[HSE] full-Heusler MnCo₂Sn: net magnetic moment = 1.52 μB per atom [experiment: saturation moment per atom = 1.225 μB (polycrystal, 4.2 K, magnetisation at 70 kOe)]